| compound | space group | case | functional | remark | result | measured |
|---|---|---|---|---|---|---|
| orthorhombic AlAsInN | Pmm2, No. 25 | - | r2SCAN meta-GGA | - | density of states within about 0.2 eV of the Fermi level 0.223 states/eV per atom; mean Fermi velocity 6.653 10⁵ m/s | - |
| trigonal SnTe2 | P-3m1, No. 164 | - | r2SCAN+D3(BJ) | - | volume 30.7 Å³/atom | - |
| monoclinic CaGaInMg5 | C2/c, No. 15 | - | r2SCAN meta-GGA | doubtful: the k-mesh, or the interpolation on it, may be too coarse | volume 23.6 Å³/atom | - |
| rhombohedral Co10MoTa | R-3, No. 148 | - | r2SCAN meta-GGA | doubtful: it includes the strain energy of another functional's geometry | formation energy 0.12 eV/atom | - |
| tetragonal KLiO4S | I-4, No. 82 | - | DFT (PBEsol) | - | calculated band gap 5.47 eV | - |
| AgZnIn2 | R-3m | - | r2SCAN+D4 | - | density of states within about 0.2 eV of the Fermi level 0.306 states/eV per atom | - |
| Sc2SbO2 | I4/mmm | - | MS-B86bl | - | formation energy -2.53 eV/atom | - |
| Bi2O2ClBr | - | sheet, +2% biaxial strain in its plane | DFT-LDA | - | ionization potential 7.43 eV | - |
| orthorhombic B2CaO4 | Cccm, No. 66 | - | r2SCAN meta-GGA | - | calculated smallest direct gap 6.106 eV | - |
| La2FeHgO6 | R-3 | - | r2SCAN meta-GGA | - | density of states within about 0.2 eV of the Fermi level 0.139 states/eV per atom; spin polarisation near the Fermi level 100 %; largest spin moment on one atom 3.528 μB | - |
| trigonal AuPt2Sr6 | P-31m, No. 162 | - | DFT-LDA | - | density of states within about 0.2 eV of the Fermi level 0.506 states/eV per atom | - |
| rhombohedral BrITeZr | R3m, No. 160 | - | r2SCAN+rVV10+SOC | - | hole mass (harmonic mean over directions) 0.908 m_e | - |
| chalcopyrite CuGaS2 | - | - | GW (G0W0 from r2SCAN) | - | calculated smallest direct gap 1.679 eV | band gap 2.53 eV |
| Ni3P-type GeTa3 | - | - | r2SCAN meta-GGA | - | calculated band gap 0.00 eV | GeTa3 (A15 (Cr3Si type), Pm-3n): band gap 0 eV (a metal, no gap) |
| tetragonal ErMoO4 | I41/amd, No. 141 | - | DFT (PBEsol) | - | formation energy -2.59 eV/atom | - |
| CaTaNbIr3 | I4/mmm | - | DFT (PBEsol) | - | lowest optical phonon at the zone centre (negative if imaginary) 58.85 cm⁻¹ | - |
| monoclinic GeNi2Si3Zr3 | Cm, No. 8 | - | DFT (PBEsol) | - | formation energy -0.89 eV/atom | - |
| Ir4CuNi3 | P-1 | - | r2SCAN meta-GGA | - | volume 12.7 Å³/atom | - |
| hexagonal close-packed Ni | - | +0.75% shear deformation between [0001] and [1-100] | rMS-RPBEl | - | calculated band gap 0.00 eV | unstrained Ni (Fm-3m): band gap 0 eV (a metal, no gap) |
| orthorhombic LaO3Y | Imma, No. 74 | -2% equibiaxial strain in (100) | HSE06 hybrid DFT | - | electron effective mass 0.86 m_e | - |
| thortveitite (O7Sc2Si2) | - | at a pressure of 10 GPa | r2SCANh | - | calculated smallest direct gap 6.476 eV | - |
| monoclinic S5SeTi2Zr | Cm, No. 8 | - | rev-vdW-DF2 | - | formation energy -1.48 eV/atom | - |
| trigonal Se8Sn3Zr | P-3m1, No. 164 | +3.38% shear deformation between [11-20] and [0001] | HSE06+D3 | - | calculated smallest direct gap 0.991 eV; energy relative to the unstrained cell 0.596 meV/atom; shear stress 0.210 GPa | - |
| monoclinic Ir10NbZr | C2/m, No. 12 | - | SCAN+rVV10 | - | formation energy -0.47 eV/atom | - |